Crystal & Symmetry & Case & experiment & Functional & Result \\
\hline
Pd3Co3Fe2 & Fmmm, no. 69 & - & - & DFT (PBE) & net magnetic moment μ 1.50 μB/atom \\
antiperovskite AlLa3C & - & -1.5% biaxial strain in the (001) plane & - & PBE+D3(BJ) & energy relative to the unstrained structure 4.855 meV atom⁻¹; average in-plane normal stress (+ tensile, − compressive) -1.963 GPa \\
Al4NiRu & R-3m, no. 166 & +2% biaxial strain in the (10-10) plane & - & AM05 & density of states within about 0.2 eV of the Fermi energy 0.542 states/eV per atom \\
CSi5 & Amm2 & - & - & DFT (PBEsol) & density of states within about 0.4 eV of the Fermi energy 0.110 states/eV per atom \\
Cr2Ti5N7 & C2/m, no. 12 & C2/m order with 33% unlike pairs & - & SevenNet-0 (machine-learned potential) & ΔHf -1.38 eV per atom \\
HgCd3S4 & Pm, no. 6 & - & - & DFT (PBEsol) & calculated electronic band gap 0.63 eV \\
SnNi3 & Pmmn, no. 59 & - & SnNi3 (Fm-3m): volume 13.37 Å³/atom (diffraction) & DFT (PBE) & V/N 13.3 Å^3/atom \\
VScAs2Br2 & Pm, no. 6 & +1% uniaxial strain along [010] & - & GW (G0W0 from PBE) & calculated direct band gap 1.081 eV \\